Computed values

At the r²SCAN level, ZrTa2AlC2 [P63/mmc, hexagonal] (remark: metallic, and in good metals electrons carry most of the heat) shows a κel at 300 K from the Wiedemann–Franz relation of 38 W/m-K, a B/G of 1.41, a longitudinal acoustic velocity of 6.37 km/s, a speed of sound (transverse waves) of 3.85 km/s, an average sound velocity of 4.26 km/s, a Debye temperature θD of 527 K and a κ_min of 1.4 W/m-K.

At the r²SCAN level, V3S [I-42m, tetragonal] (remark: metallic, and in good metals electrons carry most of the heat) shows a κel at 300 K from the Wiedemann–Franz relation of 3.9 W/m-K, a B/G of 2.06, a longitudinal acoustic velocity of 7.55 km/s, a speed of sound (transverse waves) of 4.10 km/s, an average sound velocity of 4.58 km/s, a Debye temperature θD of 587 K and a κ_min of 1.6 W/m-K.

At the r²SCAN level, BaPd2Al [Pmmn] (remark: metallic, and in good metals electrons carry most of the heat) shows a κel at 300 K from the Wiedemann–Franz relation of 46 W/m-K, a B/G of 2.79, a longitudinal acoustic velocity of 3.52 km/s, a speed of sound (transverse waves) of 1.74 km/s, an average sound velocity of 1.95 km/s, a Debye temperature θD of 201 K and a κ_min of 0.47 W/m-K.

According to r²SCAN, TiPdAu2 [Pmmn] (remark: metallic, and in good metals electrons carry most of the heat) has a κel at 300 K from the Wiedemann–Franz relation of 30 W/m-K, a B/G of 2.88, a longitudinal acoustic velocity of 4.24 km/s, a speed of sound (transverse waves) of 2.07 km/s, an average sound velocity of 2.32 km/s, a Debye temperature θD of 274 K and a κ_min of 0.73 W/m-K.

At the r²SCAN level, TaSiAs [P4/nmm, tetragonal] (remark: metallic, and in good metals electrons carry most of the heat) shows a κel at 300 K from the Wiedemann–Franz relation of 17 W/m-K, a B/G of 1.55, a longitudinal acoustic velocity of 5.68 km/s, a speed of sound (transverse waves) of 3.34 km/s, an average sound velocity of 3.70 km/s, a Debye temperature θD of 437 K and a κ_min of 1.1 W/m-K.

According to r²SCAN, VRh2Pt [P4/mmm, tetragonal] (remark: metallic, and in good metals electrons carry most of the heat) has a κel at 300 K from the Wiedemann–Franz relation of 38 W/m-K, a B/G of 1.74, a longitudinal acoustic velocity of 5.89 km/s, a speed of sound (transverse waves) of 3.36 km/s, an average sound velocity of 3.73 km/s, a Debye temperature θD of 463 K and a κ_min of 1.2 W/m-K.

At the r²SCAN level, SrPdZn2 [R3m, rhombohedral] (remark: metallic, and in good metals electrons carry most of the heat) shows a κel at 300 K from the Wiedemann–Franz relation of 40 W/m-K, a B/G of 2.62, a longitudinal acoustic velocity of 3.72 km/s, a speed of sound (transverse waves) of 1.87 km/s, an average sound velocity of 2.10 km/s, a Debye temperature θD of 221 K and a κ_min of 0.52 W/m-K.

At the r²SCAN level, RuAuZn2 [P4/mmm] (remark: metallic, and in good metals electrons carry most of the heat) shows a κel at 300 K from the Wiedemann–Franz relation of 120 W/m-K, a B/G of 2.30, a longitudinal acoustic velocity of 4.72 km/s, a speed of sound (transverse waves) of 2.48 km/s, an average sound velocity of 2.77 km/s, a Debye temperature θD of 340 K and a κ_min of 0.92 W/m-K.

At the r²SCAN level, Ta2PtAl3 [R-3m, rhombohedral] (remark: metallic, and in good metals electrons carry most of the heat) shows a κel at 300 K from the Wiedemann–Franz relation of 40 W/m-K, a B/G of 1.53, a longitudinal acoustic velocity of 5.63 km/s, a speed of sound (transverse waves) of 3.33 km/s, an average sound velocity of 3.69 km/s, a Debye temperature θD of 441 K and a κ_min of 1.1 W/m-K.

At the r²SCAN level, YZrN2 [P4/mmm, tetragonal] (remark: metallic, and in good metals electrons carry most of the heat) shows a κel at 300 K from the Wiedemann–Franz relation of 39 W/m-K, a B/G of 1.38, a longitudinal acoustic velocity of 8.02 km/s, a speed of sound (transverse waves) of 4.87 km/s, an average sound velocity of 5.38 km/s, a Debye temperature θD of 678 K and a κ_min of 1.8 W/m-K.

According to r²SCAN, Ti2Ta2In [I4/mmm, tetragonal] (remark: metallic, and in good metals electrons carry most of the heat) has a κel at 300 K from the Wiedemann–Franz relation of 23 W/m-K, a B/G of 1.99, a longitudinal acoustic velocity of 4.68 km/s, a speed of sound (transverse waves) of 2.57 km/s, an average sound velocity of 2.86 km/s, a Debye temperature θD of 324 K and a κ_min of 0.79 W/m-K.

At the r²SCAN level, epsilon-TaN [P-62m, hexagonal] (remark: metallic, and in good metals electrons carry most of the heat) shows a κel at 300 K from the Wiedemann–Franz relation of 64 W/m-K, a B/G of 1.64, a longitudinal acoustic velocity of 6.45 km/s, a speed of sound (transverse waves) of 3.74 km/s, an average sound velocity of 4.15 km/s, a Debye temperature θD of 550 K and a κ_min of 1.5 W/m-K.

According to r²SCAN, MgRhIr2 [Imm2, orthorhombic] (remark: metallic, and in good metals electrons carry most of the heat) has a κel at 300 K from the Wiedemann–Franz relation of 66 W/m-K, a B/G of 2.07, a longitudinal acoustic velocity of 5.26 km/s, a speed of sound (transverse waves) of 2.85 km/s, an average sound velocity of 3.18 km/s, a Debye temperature θD of 390 K and a κ_min of 1.0 W/m-K.

At the r²SCAN level, rock-salt ThC [Fm-3m, cubic] (remark: metallic, and in good metals electrons carry most of the heat) shows a κel at 300 K from the Wiedemann–Franz relation of 14 W/m-K, a B/G of 1.78, a longitudinal acoustic velocity of 4.82 km/s, a speed of sound (transverse waves) of 2.73 km/s, an average sound velocity of 3.03 km/s, a Debye temperature θD of 337 K and a κ_min of 0.79 W/m-K. Experimentally, it has a Debye temperature of 262 K (calorimetric, heat capacity).

According to r²SCAN, Sc3As2 [Pnma, orthorhombic] (remark: metallic, and in good metals electrons carry most of the heat) has a κel at 300 K from the Wiedemann–Franz relation of 8.3 W/m-K, a B/G of 1.56, a longitudinal acoustic velocity of 6.06 km/s, a speed of sound (transverse waves) of 3.56 km/s, an average sound velocity of 3.95 km/s, a Debye temperature θD of 429 K and a κ_min of 0.98 W/m-K.

According to r²SCAN, Y3Ag2Al9 [Immm, orthorhombic] (remark: metallic, and in good metals electrons carry most of the heat) has a κel at 300 K from the Wiedemann–Franz relation of 23 W/m-K, a B/G of 1.52, a longitudinal acoustic velocity of 6.03 km/s, a speed of sound (transverse waves) of 3.57 km/s, an average sound velocity of 3.95 km/s, a Debye temperature θD of 439 K and a κ_min of 1.0 W/m-K.

According to r²SCAN, rock-salt HfN [Fm-3m] (remark: metallic, and in good metals electrons carry most of the heat) has a κel at 300 K from the Wiedemann–Franz relation of 47 W/m-K, a B/G of 1.73, a longitudinal acoustic velocity of 6.04 km/s, a speed of sound (transverse waves) of 3.45 km/s, an average sound velocity of 3.83 km/s, a Debye temperature θD of 505 K and a κ_min of 1.4 W/m-K. Experimentally, it has a Debye temperature of 421 K (B1, calorimetric, computed per mole of metal atoms, not per mole of all atoms, low-temperature specific heat).

According to r²SCAN, L12 LuGa3 (remark: metallic, and in good metals electrons carry most of the heat) has a κel at 300 K from the Wiedemann–Franz relation of 58 W/m-K, a B/G of 1.91, a longitudinal acoustic velocity of 3.85 km/s, a speed of sound (transverse waves) of 2.14 km/s, an average sound velocity of 2.38 km/s, a Debye temperature θD of 270 K and a κ_min of 0.66 W/m-K. Experimentally, it has a Debye temperature of 232 K (cubic AuCu3-type, single crystal, calorimetric, specific heat).

At the r²SCAN level, TiAl2 [I41/amd] (remark: metallic, and in good metals electrons carry most of the heat) shows a κel at 300 K from the Wiedemann–Franz relation of 43 W/m-K, a B/G of 1.31, a longitudinal acoustic velocity of 8.14 km/s, a speed of sound (transverse waves) of 5.01 km/s, an average sound velocity of 5.53 km/s, a Debye temperature θD of 657 K and a κ_min of 1.6 W/m-K.

According to r²SCAN, LaNi2B2 [C2/c] (remark: metallic, and in good metals electrons carry most of the heat) has a κel at 300 K from the Wiedemann–Franz relation of 13 W/m-K, a B/G of 2.91, a longitudinal acoustic velocity of 5.63 km/s, a speed of sound (transverse waves) of 2.73 km/s, an average sound velocity of 3.07 km/s, a Debye temperature θD of 387 K and a κ_min of 1.1 W/m-K.

According to r²SCAN, BaAu2GaGe [I-4m2, tetragonal] (remark: metallic, and in good metals electrons carry most of the heat) has a κel at 300 K from the Wiedemann–Franz relation of 27 W/m-K, a B/G of 2.58, a longitudinal acoustic velocity of 3.22 km/s, a speed of sound (transverse waves) of 1.63 km/s, an average sound velocity of 1.82 km/s, a Debye temperature θD of 190 K and a κ_min of 0.44 W/m-K.

At the r²SCAN level, Ti4AuC2Sb [P-6m2, hexagonal] (remark: metallic, and in good metals electrons carry most of the heat) shows a κel at 300 K from the Wiedemann–Franz relation of 21 W/m-K, a B/G of 2.21, a longitudinal acoustic velocity of 5.73 km/s, a speed of sound (transverse waves) of 3.05 km/s, an average sound velocity of 3.40 km/s, a Debye temperature θD of 417 K and a κ_min of 1.1 W/m-K.

According to r²SCAN, ScSn2 [I41/amd, tetragonal] (remark: metallic, and in good metals electrons carry most of the heat) has a κel at 300 K from the Wiedemann–Franz relation of 24 W/m-K, a B/G of 1.78, a longitudinal acoustic velocity of 4.25 km/s, a speed of sound (transverse waves) of 2.41 km/s, an average sound velocity of 2.68 km/s, a Debye temperature θD of 278 K and a κ_min of 0.61 W/m-K.

According to r²SCAN, BaCr2As2 [I4/mmm, tetragonal] (remark: metallic, and in good metals electrons carry most of the heat) has a carrier thermal conductivity LσT at 300 K calculated with PBEsol of 11 W/m-K, a B/G of 1.82, a longitudinal acoustic velocity of 4.07 km/s, a speed of sound (transverse waves) of 2.29 km/s, an average sound velocity of 2.55 km/s, a Debye temperature θD of 268 K and a κ_min of 0.60 W/m-K. In the lab, BaCr2As2 (I4/mmm) shows a Debye temperature of 268 K (ThCr2Si2 type tetragonal, calorimetric, specific heat).

According to r²SCAN, Ni2PdAl3 [P4/mmm, tetragonal] (remark: metallic, and in good metals electrons carry most of the heat) has a carrier thermal conductivity LσT at 300 K calculated with PBEsol of 97 W/m-K, a B/G of 2.36, a longitudinal acoustic velocity of 6.39 km/s, a speed of sound (transverse waves) of 3.33 km/s, an average sound velocity of 3.72 km/s, a Debye temperature θD of 477 K and a κ_min of 1.3 W/m-K.

According to r²SCAN, FeNi4 [I4/m, tetragonal] (remark: metallic, and in good metals electrons carry most of the heat) has a carrier thermal conductivity LσT at 300 K calculated with PBEsol of 320 W/m-K, a B/G of 2.24, a longitudinal acoustic velocity of 6.12 km/s, a speed of sound (transverse waves) of 3.24 km/s, an average sound velocity of 3.62 km/s, a Debye temperature θD of 488 K and a κ_min of 1.4 W/m-K.

At the r²SCAN level, CaNiRuGa2 [I-4m2] (remark: metallic, and in good metals electrons carry most of the heat) shows a κel at 300 K from the Wiedemann–Franz relation of 17 W/m-K, a B/G of 2.24, a longitudinal acoustic velocity of 4.76 km/s, a speed of sound (transverse waves) of 2.52 km/s, an average sound velocity of 2.82 km/s, a Debye temperature θD of 323 K and a κ_min of 0.81 W/m-K.

At the r²SCAN level, DyPt2Si [Pnma, orthorhombic] (remark: metallic, and in good metals electrons carry most of the heat) shows a κel at 300 K from the Wiedemann–Franz relation of 11 W/m-K, a B/G of 2.80, a longitudinal acoustic velocity of 4.12 km/s, a speed of sound (transverse waves) of 2.03 km/s, an average sound velocity of 2.28 km/s, a Debye temperature θD of 262 K and a κ_min of 0.68 W/m-K.

According to r²SCAN, Zr3ZnN [Cmcm, orthorhombic] (remark: metallic, and in good metals electrons carry most of the heat) has a κel at 300 K from the Wiedemann–Franz relation of 13 W/m-K, a B/G of 1.68, a longitudinal acoustic velocity of 6.08 km/s, a speed of sound (transverse waves) of 3.50 km/s, an average sound velocity of 3.89 km/s, a Debye temperature θD of 449 K and a κ_min of 1.1 W/m-K.

According to r²SCAN, Ni2CuAl [P4/mmm, tetragonal] (remark: metallic, and in good metals electrons carry most of the heat) has a κel at 300 K from the Wiedemann–Franz relation of 84 W/m-K, a B/G of 2.08, a longitudinal acoustic velocity of 6.35 km/s, a speed of sound (transverse waves) of 3.44 km/s, an average sound velocity of 3.83 km/s, a Debye temperature θD of 510 K and a κ_min of 1.5 W/m-K.

At the r²SCAN level, Y6Mg23Ga [Fm-3m, cubic] (remark: metallic, and in good metals electrons carry most of the heat) shows a κel at 300 K from the Wiedemann–Franz relation of 15 W/m-K, a B/G of 1.68, a longitudinal acoustic velocity of 5.46 km/s, a speed of sound (transverse waves) of 3.14 km/s, an average sound velocity of 3.49 km/s, a Debye temperature θD of 358 K and a κ_min of 0.78 W/m-K.

At the r²SCAN level, BaPdSnSi2 [I4mm, tetragonal] (remark: metallic, and in good metals electrons carry most of the heat) shows a κel at 300 K from the Wiedemann–Franz relation of 37 W/m-K, a B/G of 1.90, a longitudinal acoustic velocity of 4.52 km/s, a speed of sound (transverse waves) of 2.51 km/s, an average sound velocity of 2.80 km/s, a Debye temperature θD of 295 K and a κ_min of 0.67 W/m-K.